Simulation summary

* cubic PdSn2 [Fm-3m]: DFT (PBEsol) elastic constant C44 21.10 GPa, Poisson's ratio (Hill average) 0.388, longitudinal speed of sound in a polycrystal 3.812 km/s, transverse speed of sound in a polycrystal 1.632 km/s, elastic Debye temperature 195.2 K; vs experiment: PdSn2 (tetragonal, I41/acd): Debye temperature = 172.2 K (calorimetric, low-temperature heat capacity)
* rhombohedral LaPtCu2 [R3m]: PET-OMat-S (machine-learned potential) elastic constant C44 22.46 GPa, Poisson's ratio (Hill average) 0.343, longitudinal speed of sound in a polycrystal 3.483 km/s, transverse speed of sound in a polycrystal 1.701 km/s, elastic Debye temperature 210.6 K
* cubic KBaHgSb [F-43m]: vdW-DF3-opt2 elastic constant C44 18.57 GPa, Poisson's ratio (Hill average) 0.243, longitudinal speed of sound in a polycrystal 2.836 km/s, transverse speed of sound in a polycrystal 1.653 km/s, elastic Debye temperature 167.3 K
* tetragonal Sr3Al2O6 [I4/mmm]: rigid-ion Morse (force field) elastic constant C44 51.04 GPa, Poisson's ratio (Hill average) 0.364, longitudinal speed of sound in a polycrystal 5.926 km/s, transverse speed of sound in a polycrystal 2.739 km/s, elastic Debye temperature 390.1 K